First-principles data

[r²SCAN] RhNiCeAs2 (P4/nmm): theoretical VBM–CBM gap = 0.0 eV
[HSE06] TaBa2SbP2 (Pnma): theoretical VBM–CBM gap = 0.6 eV
[DD-RSH-CAM] V2O5 (P4/n): theoretical VBM–CBM gap = 3.7 eV [measured: V2O5 (Pmmn): band gap = 2.23 eV]
[GW (G0W0 from r2SCAN)] In2Ba6O9 (I4/m), start: r²SCAN: theoretical VBM–CBM gap = 4.3 eV
[GGA-PBEsol] HfMgAs2 (R-3m): theoretical VBM–CBM gap = 0.0 eV
[HSE06] Li2CdTiO4 (I-42m): theoretical VBM–CBM gap = 4.5 eV
[HSE06] ordered Mg0.5Zn0.5O (Pbam): theoretical VBM–CBM gap = 3.7 eV [measured: Mg0.5Zn0.5O (alloy): band gap = 4.5 eV (film)]
[HSE06] TiPb2O4 (P4_2/mbc): theoretical VBM–CBM gap = 2.6 eV
[HSE06] AcRbSiO4 (Pnma): theoretical VBM–CBM gap = 6.4 eV
[GW (G0W0 from r2SCAN)] scheelite-type TcAgO4: theoretical VBM–CBM gap = 3.0 eV
[HSE06] Be5Cu9AgSi5Te20 (I-4): theoretical VBM–CBM gap = 1.2 eV
[HSE06] Heusler SnTiFe2 (Fm-3m): theoretical VBM–CBM gap = 0.0 eV
[HSE06] HfPb2O6 (P4_2/mnm): theoretical VBM–CBM gap = 2.1 eV
[HSE06] luzonite-type In0.25Ga0.75N: theoretical VBM–CBM gap = 2.1 eV [measured: In0.25Ga0.75N (alloy, wurtzite, P63mc): band gap = 2.71 eV (film, spectroscopic ellipsometry)]
[HSE06] Pd3K4S2 (P-3m1): theoretical VBM–CBM gap = 0.3 eV
[HSE06] Ga2BAs3 (P42/mnm): theoretical VBM–CBM gap = 1.1 eV
[r²SCAN] WNi9Zn2 (I4/mmm): theoretical VBM–CBM gap = 0.0 eV
[HSE06] AlSc2Cu3O6 (P6_3/mcm): theoretical VBM–CBM gap = 3.6 eV
[r²SCAN] ReTa3 (Fm-3m): theoretical VBM–CBM gap = 0.0 eV
[HSE06 with spin-orbit coupling] In3Al7Sb10 (C222): theoretical VBM–CBM gap = 1.4 eV
[r2SCAN+rVV10] YGeTe (P-3m1): theoretical VBM–CBM gap = 0.0 eV
[HSE06] YCuOS (P4/nmm): theoretical VBM–CBM gap = 2.7 eV
[PBE0] CaZnC2O6 (Pmna): theoretical VBM–CBM gap = 6.5 eV
[DD-r2SCANH with spin-orbit coupling] YLiF4 (I4_1/a): theoretical VBM–CBM gap = 13.7 eV [measured: band gap = 10.3 eV (scheelite, single crystal)]
[an optimally tuned hybrid with spin-orbit coupling] Zr3Ca4BaRb6O14 (C2/m): theoretical VBM–CBM gap = 5.6 eV
[r²SCAN] GaZr4Sn3Te2S2 (P-42m): theoretical VBM–CBM gap = 0.0 eV
[r2SCANh] TiLu2O5 (Cmcm): theoretical VBM–CBM gap = 4.4 eV
[r2SCAN+rVV10] TlOHF2 (C2): theoretical VBM–CBM gap = 1.4 eV
[GGA-PBEsol] Hf5Te4 (I4/m): theoretical VBM–CBM gap = 0.0 eV
[r²SCAN] orthorhombic MgGeN2 (Pna2_1): theoretical VBM–CBM gap = 3.4 eV [measured: MgGeN2 (Pna21): band gap = 4.28 eV (film, optical transmittance)]
[HSE06] GaPO4 (P2/c): theoretical VBM–CBM gap = 6.6 eV [measured: GaPO4 (P3121): band gap = 7.1 eV]
[G0W0 with spin-orbit coupling] BiO2 (C2/c): theoretical VBM–CBM gap = 2.5 eV [measured: optical gap = 2.0 eV (at an unstated temperature)]